| Crystal | Symmetry | Functional | Superconducting temperature by anisotropic Eliashberg theory [K] | experiment |
|---|---|---|---|---|
| ScPd5Be2 | I4/mmm | anisotropic Eliashberg theory in PBEsol | 0.0 | - |
| La2Cu | C2/m | anisotropic Eliashberg theory in PBEsol | 4.9 | - |
| hexagonal LaNiPt4 | P-6m2 | anisotropic Eliashberg theory in PBEsol | 0.4 | - |
| monoclinic CaSb2 (calcium diantimonide) | P2_1/m | anisotropic Eliashberg theory in PBEsol | 1.8 | superconducting temperature = 1.52 K (by heat capacity, on a single crystal) |
| tetragonal La4Th | I4/m | anisotropic Eliashberg theory in PBEsol | 10.7 | - |
| orthorhombic Sr2AgAu | Amm2 | anisotropic Eliashberg theory in PBEsol | 0.0 | - |
| LiSn | P4/mmm | anisotropic Eliashberg theory in PBEsol | 1.5 | - |
| tetragonal Mo4SiP | P4/mcc | anisotropic Eliashberg theory in PBEsol | 4.1 | - |
| δ′-dititanium nitride | - | anisotropic Eliashberg theory in PBEsol | 0.0 | - |
| NbBe2 | Fd-3m | anisotropic Eliashberg theory in PBEsol | 0.1 | superconducting temperature = 2.15 K (cubic) |
| In2Te | P-3m1 | anisotropic Eliashberg theory in PBEsol | 1.1 | - |
| tetragonal ReAl | P4/nmm | anisotropic Eliashberg theory in PBEsol | 0.0 | - |
| SrRhH3 | Pm-3m | anisotropic Eliashberg theory in PBEsol | 0.0 | - |
| trigonal LaTh2BiSb2 | P-3m1 | anisotropic Eliashberg theory in PBEsol | 0.0 | - |
| hexagonal TaBeB | P-6m2 | anisotropic Eliashberg theory in PBEsol | 0.0 | - |
| half-Heusler MgNiBi | - | anisotropic Eliashberg theory in PBEsol | 0.0 | - |
| L21 Cu2ZnAl | - | anisotropic Eliashberg theory in PBEsol | 0.0 | - |
| cubic Mg3PbO | Pm-3m | anisotropic Eliashberg theory in PBEsol | 0.0 | - |
| cubic ZrCu4Ag | F-43m | anisotropic Eliashberg theory in PBEsol | 1.1 | - |
| rhombohedral Li5Ge2 | R-3m | anisotropic Eliashberg theory in PBEsol | 0.0 | - |
| Ti2MoGeC2 | P63/mmc | anisotropic Eliashberg theory in PBEsol | 4.9 | - |
| NbS | P-6m2 | anisotropic Eliashberg theory in PBEsol | 3.9 | - |
| trigonal LiCoNbSe4 | P3m1 | anisotropic Eliashberg theory in PBEsol | 7.9 | - |
| orthorhombic TlBi2 | Cmmm | anisotropic Eliashberg theory in PBEsol | 4.6 | TlBi2 (phase not stated): superconducting temperature = 6.5 K |
| La2PI2 | P-3m1 | anisotropic Eliashberg theory in PBEsol | 0.0 | - |
| TiW2 | I4/mmm | anisotropic Eliashberg theory in PBEsol | 2.4 | - |
| RhHg4 | Im-3m | anisotropic Eliashberg theory in PBEsol | 1.6 | - |
| LiSc2Tc | Fm-3m | anisotropic Eliashberg theory in PBEsol | 0.0 | - |
| hexagonal LaPd5 | P6/mmm | anisotropic Eliashberg theory in PBEsol | 1.6 | - |
| RaSr2Ca | Fm-3m | anisotropic Eliashberg theory in PBEsol | 0.0 | - |
| rhombohedral LiAgB2 | R3m | anisotropic Eliashberg theory in PBEsol | 33.0 | - |
| trigonal K2Hg7 | P-3m1 | anisotropic Eliashberg theory in PBEsol | 1.5 | - |